DFT results

Crystal & Space group & Theory & Atomic volume [Å³ per atom] & experimental value \\
\hline
hcp yttrium & P6$_{3}$/mmc, #194 & PBE & 33 & volume = 33.01 Å³/atom (diffraction) \\